Formula, Space group, Case, expt., Functional, Remark, Result
ZrSi₂O₆, "C222, no. 21", "biaxially strained by +2.4% in the (001) plane, cell otherwise fixed", -, GGA-PBEsol, -, CBM effective mass 0.71 m0
TiSnGe2O8, Cmmm, -, -, SevenNet-0 (machine-learned potential), without LO-TO splitting, highest phonon wavenumber at q = 0 (without LO–TO splitting) 767 cm⁻¹
YLaGeI₂, -, "2D sheet, ε_biax = -0.75% in plane", -, GGA-PBE, -, energy relative to the unstrained structure 0.968 meV/atom; average in-plane stress (tensile positive) -0.575 N/m
ordered Cd₀.₇₅Zn₀.₂₅S, "P-43m, no. 215", lattice fixed to that of Cd₃ZnSe₄, -, CHGNet 0.3.0 (machine-learned potential), -, bulk modulus B 36 GPa
Sn₄Pd, "Ccce, no. 68", -, volume = 23.55 Å³/atom (diffraction), GGA-PBE, -, mean atomic volume 24.9 Å³/atom
MgCdZn2O4, Amm2, "+2.4% biaxial strain in the (001) plane, other dimensions held", -, GGA-PBE, doubtful, "relative permittivity εr (electronic contribution, averaged over directions) 5.148; static refractive index n(0) averaged over directions 2.269"
Nb2MoRu9, P4/mmm, -, -, LDA, -, "near-Fermi-level density of states (DOS, window half-width ≈ 0.4 eV) 1.039 states/eV per atom"
Ge₂Si, "C2/m, no. 12", +0.5% (001) biaxial strain, -, PET-MAD-S 1.6 (machine-learned potential), -, energy relative to the unstrained structure 0.439 meV/atom; avg. in-plane stress (+ = tension) 0.659 GPa
Bi2O3, P-3m1, -, Bi2O3 (P-421c): volume = 16.91 Å³/atom (diffraction), GGA-PBE, -, mean atomic volume 15.8 Å³/atom
ZnSiN₂, "P3m1, no. 156", +0.75% (0001) biaxial strain, -, GGA-PBE, -, energy relative to the unstrained structure 1.348 meV/atom; avg. in-plane stress (+ = tension) 2.779 GPa
TaVMoO8, Cm, +1% uniaxial strain along [001], -, PET-OMat-S (machine-learned potential), -, mean atomic volume 13.8 Å³/atom
CoWGe, "P-62m, no. 189", ferromagnetic, -, r²SCAN, -, magnetic moment per atom 0.52 μB per atom
diamond (C), -, "biaxially strained by +1.5% in the (111) plane, cell otherwise fixed", "unstrained C (diamond, Fd-3m): smallest direct gap = 7.12 eV (onset of direct absorption, natural diamond, optical absorption)", PBE+D4, -, calculated Eg^dir 5.468 eV
Ga2AlP2As, P3m1, -, -, GGA-PBE, -, heat of formation -0.45 eV/atom
W₂Ta, "I4/mmm, no. 139", -, -, GGA-PBEsol, -, mean atomic volume 16.2 Å³/atom
Cu5Ni, P-6m2, -, -, r²SCAN, -, "near-Fermi-level density of states (DOS, window half-width ≈ 0.2 eV) 0.438 states/eV per atom; spin polarization near EF -16.08 %; maximum local spin moment 0.308 Bohr magnetons"
MgZnGe2O6, R3, +0.8% uniaxial strain along [0001], -, SevenNet-0 (machine-learned potential), -, energy relative to the unstrained structure 0.429 meV/atom; axial stress under uniaxial loading (tensile positive) 1.687 GPa
ordered SiS₀.₅Se₁.₅, "C2, no. 5", -, -, HSE06+D3(BJ), -, calculated Eg^dir 3.451 eV
39R-SiC, -, +1.5% (11-20) biaxial strain, "unstrained SiC (33R, R3m): a = 3.073, c = 82.94 Å; unstrained SiC (α, P63mc): density = 3220 kg/m³, or 3.22 g/cm³ (298 K)", GGA-PBEsol, -, unit-cell edge length c 99.63 Å; crystallographic density Dx 3.143 g/cc; mean NN distance 1.894 Å; shortest C–neighbor distance in the first coordination shell 1.894 Å; first-shell C bond distance (max.) 1.917 Å; strain perpendicular to the (11-20) plane -0.473 %
SbBP₂, "P-3m1, no. 164", -, -, LDA, -, "near-Fermi-level density of states (DOS, window half-width ≈ 0.2 eV) 0.277 states/eV per atom"
VInN₂Cl₂, "Cm, no. 8", -2% (100) biaxial strain, -, PBE+D3(BJ), -, calculated band gap 1.36 eV
ordered Ge₂.₅Si₀.₅N₄, "Pm, no. 6", -1.2% (001) biaxial strain, -, PET-OMat-S (machine-learned potential), -, energy relative to the unstrained structure 4.035 meV/atom; avg. in-plane stress (+ = tension) -4.406 GPa
ordered BaHf₀.₅Ti₀.₅O₃, "P4/mmm, no. 123", under 8 GPa pressure, -, GGA-PBE, -, CBM effective mass 0.63 m0
InAl3N4, Cm, +1% uniaxial strain along [001], -, PET-OMAD-S (machine-learned potential), -, energy relative to the unstrained structure 0.897 meV/atom; axial stress under uniaxial loading (tensile positive) 2.442 GPa
ScGe₂SbS₅, "P3m1, no. 156", -, -, LDA, doubtful, CBM effective mass 0.73 m0
NiPtGeSi, "Pm, no. 6", -, -, PET-OMat-S (machine-learned potential), -, bulk modulus B 151 GPa
ordered ReSe₀.₅Te₁.₅, "P3m1, no. 156", -, -, rev-vdW-DF2, -, "near-Fermi-level density of states (DOS, window half-width ≈ 0.2 eV) 0.939 states/eV per atom; spin polarization near EF 11.90 %; maximum local spin moment 0.519 Bohr magnetons"
GeBiSb₃Te₇, "P3m1, no. 156", "ε_[1-100] = -1.6%, uniaxial", -, rev-vdW-DF2, -, mean atomic volume 31.8 Å³/atom
Li2NbSbSe6, R-3, -, -, PET-OMAD-S (machine-learned potential), without LO-TO splitting, highest phonon wavenumber at q = 0 (without LO–TO splitting) 324 cm⁻¹
ZrHfSiN₃, "P3m1, no. 156", -, -, r²SCAN, -, "near-Fermi-level density of states (DOS, window half-width ≈ 0.2 eV) 0.328 states/eV per atom"
MgZnO2, P3m1, -, -, GGA-PBE, -, a-axis lattice constant 3.300 Å; unit-cell edge length c 5.208 Å; crystallographic density Dx 4.114 g/cc; mean NN distance 1.996 Å
rutile SnO₂, -, -, band gap = 3.5 eV (n-type electrode), r²SCAN, -, calculated Eg^dir 1.556 eV